Simulation summary

Be$_2$CoCrO$_4$ [R-3m, #166] by r²SCAN+U => volumetric mass density 4.53 g/cm^3
CdGa4Sb4Te [Cm] by HSE => computed E$_g$ (direct) 0.88 eV; vs expt.: CdGa4Sb4Te (alloy, F-43m): band gap = 0.8 eV (300 K, handbook value)